{"formula": "TiHf2SiGe", "sg": "#26", "xc": "DFT-HSE06", "ΔEf [eV per atom]": -0.81}
{"formula": "Ga2InHg3Te3I3", "sg": "#157", "xc": "DFT (LDA)", "ΔEf [eV per atom]": -0.54}
{"formula": "Ta2CN", "sg": "#187", "xc": "OFR2", "remark": "doubtful: it includes the strain energy of another functional's geometry", "ΔEf [eV per atom]": -0.86}
{"formula": "Ca4Zn4AsP3H4", "sg": "Cm", "xc": "PET-OMat-S (machine-learned potential)", "ΔEf [eV per atom]": -0.70}
{"formula": "Sn6Se3S2", "sg": "C2/m", "xc": "r2SCAN-L", "remark": "doubtful: it includes the strain energy of another functional's geometry", "ΔEf [eV per atom]": -0.30}
{"formula": "Ga3AlP2Sb2", "sg": "#6", "xc": "DFT-PBEsol", "ΔEf [eV per atom]": -0.23}
{"formula": "Ca-Mg-Au-Al compound CaMgAuAl", "sg": "#12", "xc": "PET-MAD-S 1.6 (machine-learned potential)", "ΔEf [eV per atom]": -0.56}
{"formula": "CaMgSn2O6", "sg": "R3", "xc": "DFT-r2SCAN", "ΔEf [eV per atom]": -2.42}
{"formula": "Ta-V-Mo compound TaVMo", "sg": "#74", "xc": "PET-OMAD-S (machine-learned potential)", "ΔEf [eV per atom]": -0.10}
{"formula": "hafnium tantalum platinum silicide (HfTa3Pt4Si4)", "sg": "#6", "xc": "PET-OMAD-S (machine-learned potential)", "ΔEf [eV per atom]": -0.87}
{"formula": "barium iridium oxide (Ba2IrO4)", "sg": "#139", "xc": "SCAN+rVV10", "remark": "doubtful: it includes the strain energy of another functional's geometry", "ΔEf [eV per atom]": -2.21}
{"formula": "Ga2GeO5", "sg": "#58", "xc": "DFT-HSE06", "ΔEf [eV per atom]": -1.87}
{"formula": "Ga2Pd3Ba3SiGe6", "sg": "#42", "xc": "PET-OMAD-S (machine-learned potential)", "ΔEf [eV per atom]": -0.61}
{"formula": "niobium sulfide (Nb3S4)", "sg": "#164", "xc": "r2SCAN+D3(BJ)", "ΔEf [eV per atom]": -1.33}
{"formula": "ScSb3Se4Te2", "sg": "Cm", "xc": "r2SCAN+D3(BJ)", "ΔEf [eV per atom]": -0.65}
{"formula": "Sn4Cd2Pb2Te3S5", "sg": "#8", "xc": "DFT (LDA)", "remark": "doubtful: it includes the strain energy of another functional's geometry", "ΔEf [eV per atom]": -0.47}
{"formula": "manganese nickel cobalt boride (MnNiCo6B4)", "sg": "#38", "xc": "MACE-MPA-0 (machine-learned potential)", "ΔEf [eV per atom]": -0.27}
{"formula": "Zr3O2", "sg": "R-3c", "xc": "MACE-MPA-0 (machine-learned potential)", "ΔEf [eV per atom]": -2.15}
{"formula": "Ni7Ge2Si", "sg": "#139", "xc": "DFT (LDA)", "remark": "doubtful: it includes the strain energy of another functional's geometry", "ΔEf [eV per atom]": -0.29}
{"formula": "Nb-Pd-Al compound NbPd12Al3", "sg": "#123", "xc": "vdW-DF-C09", "remark": "doubtful: it includes the strain energy of another functional's geometry", "ΔEf [eV per atom]": -0.61}
{"formula": "Fe6Co3Ni3Pt2", "sg": "Amm2", "xc": "SevenNet-0 (machine-learned potential)", "remark": "doubtful: it relaxed to a cell whose proportions differ from the given one's by over 8%", "ΔEf [eV per atom]": -0.02}
{"formula": "TaV3Se10", "sg": "Pm", "xc": "r2SCAN+D3(BJ)", "ΔEf [eV per atom]": -0.43}
{"formula": "K2TeI2Br2", "sg": "Fmmm", "xc": "PET-MAD-S 1.6 (machine-learned potential)", "ΔEf [eV per atom]": -1.29}
{"formula": "hexagonal digallium trisulfide", "sg": "#169", "expt.": "Ga2S3 (Cc): formation enthalpy -516 kJ/mol, or -1.07 eV/atom (298 K, thermochemical tables)", "xc": "DFT-PBEsol", "ΔEf [eV per atom]": -0.70}
{"formula": "BaCsTeF", "sg": "#129", "xc": "vdW-DF3-opt2", "ΔEf [eV per atom]": -2.21}
{"formula": "GaIn3Te2Se2", "sg": "#6", "case": "2D form, 1 layer", "xc": "rVV10", "ΔEf [eV per atom]": -0.30}
{"formula": "Mg-Pd-Ag compound MgPd2Ag6", "sg": "#12", "xc": "DFT-PBEsol", "ΔEf [eV per atom]": -0.17}
{"formula": "strontium nickel oxide (SrNi4O8)", "sg": "#166", "xc": "DFT-PBEsol", "ΔEf [eV per atom]": -1.20}
{"formula": "cesium cadmium thallium chloride (CsCdTlCl6)", "sg": "#149", "xc": "r2SCAN+D3(BJ)-ATM", "ΔEf [eV per atom]": -1.43}
{"formula": "Pb5SSe2Te2", "sg": "Imm2", "xc": "DFT-PBEsol", "ΔEf [eV per atom]": -0.45}
{"formula": "Hg-Mo-Ni-Ir compound Hg2Mo2NiIr3", "sg": "#107", "xc": "DFT-PBEsol", "ΔEf [eV per atom]": -0.01}
{"formula": "Ca-Au-Ga-Al compound CaAu2GaAl", "sg": "#129", "xc": "DFT-r2SCAN", "ΔEf [eV per atom]": -0.66}